Relaxed structures from a DFT study of interstitial Li in MoS2 (P63/mmc)

They can include metastable forms and reference structures, such as a clean host or a free molecule. Learned potentials proposed many of the starting structures, and made any amorphous part.

A periodic cell (LiMo18S36, charge -1), relaxed in HSE06:
55
Lattice="9.5196 0 0 4.7598 8.2442 0 0 0 12.4361" pbc="T T T"
Li 3.173 1.85 0.39
S 6.338 3.656 1.646
S 9.53 3.655 1.645
S 3.176 3.759 1.637
S 4.757 6.419 1.636
S 7.934 6.378 1.639
S 11.103 6.415 1.641
S 1.577 0.882 1.689
S 4.77 0.885 1.681
S 7.931 0.926 1.651
Mo 6.344 1.835 3.186
Mo 9.514 1.833 3.186
Mo 3.165 1.937 3.199
Mo 4.759 4.603 3.183
Mo 7.932 4.557 3.172
Mo 11.107 4.597 3.184
Mo 6.345 7.253 3.186
Mo 9.505 7.262 3.186
Mo 12.688 7.327 3.175
S 1.607 0.896 4.697
S 4.736 0.903 4.702
S 7.931 0.917 4.714
S 3.177 3.723 4.742
S 6.343 3.659 4.711
S 9.526 3.659 4.712
S 4.751 6.419 4.724
S 7.934 6.373 4.718
S 11.109 6.417 4.718
S 3.143 1.85 7.734
S 6.358 1.831 7.727
S 9.51 1.84 7.732
S 4.8 4.594 7.709
S 7.938 4.579 7.743
S 11.086 4.604 7.729
S 6.343 7.273 7.696
S 9.516 7.319 7.728
S 12.703 7.326 7.748
Mo 1.549 0.816 9.235
Mo 4.774 0.911 9.235
Mo 3.212 3.758 9.235
Mo 7.937 0.916 9.271
Mo 6.356 3.666 9.27
Mo 9.522 3.682 9.27
Mo 4.785 6.399 9.272
Mo 7.926 6.411 9.269
Mo 11.108 6.427 9.27
S 3.137 1.852 10.655
S 6.336 1.821 10.794
S 9.529 1.828 10.792
S 4.779 4.579 10.815
S 7.938 4.578 10.805
S 11.106 4.594 10.796
S 6.347 7.298 10.828
S 9.515 7.343 10.794
S 12.702 7.326 10.801

A periodic cell (LiMo18S36, charge -1), relaxed in DD-RSH-CAM with forces of up to 0.12 eV/Å left:
55
Lattice="9.5196 0 0 4.7598 8.2442 0 0 0 12.4361" pbc="T T T"
Li 3.169 1.852 0.397
S 6.339 3.653 1.65
S 9.531 3.657 1.648
S 3.178 3.758 1.642
S 4.765 6.423 1.64
S 7.933 6.38 1.641
S 11.112 6.414 1.64
S 1.566 0.887 1.685
S 4.764 0.882 1.683
S 7.929 0.927 1.653
Mo 6.341 1.828 3.187
Mo 9.51 1.835 3.189
Mo 3.153 1.932 3.201
Mo 4.762 4.603 3.185
Mo 7.935 4.556 3.174
Mo 11.106 4.598 3.185
Mo 6.353 7.268 3.186
Mo 9.518 7.253 3.189
Mo 12.693 7.329 3.178
S 1.597 0.9 4.704
S 4.729 0.9 4.701
S 7.928 0.919 4.717
S 3.177 3.722 4.74
S 6.343 3.656 4.711
S 9.527 3.66 4.714
S 4.758 6.422 4.724
S 7.93 6.374 4.719
S 11.117 6.413 4.724
S 3.149 1.845 7.734
S 6.356 1.833 7.727
S 9.508 1.84 7.731
S 4.798 4.595 7.713
S 7.939 4.58 7.741
S 11.085 4.599 7.729
S 6.34 7.279 7.702
S 9.516 7.317 7.73
S 12.705 7.327 7.747
Mo 1.548 0.826 9.233
Mo 4.778 0.909 9.233
Mo 3.213 3.756 9.233
Mo 7.935 0.917 9.268
Mo 6.36 3.669 9.268
Mo 9.518 3.678 9.266
Mo 4.777 6.402 9.27
Mo 7.928 6.41 9.268
Mo 11.112 6.427 9.267
S 3.147 1.845 10.656
S 6.335 1.823 10.79
S 9.527 1.829 10.787
S 4.777 4.579 10.808
S 7.939 4.578 10.8
S 11.104 4.588 10.789
S 6.343 7.303 10.819
S 9.515 7.338 10.788
S 12.702 7.326 10.796
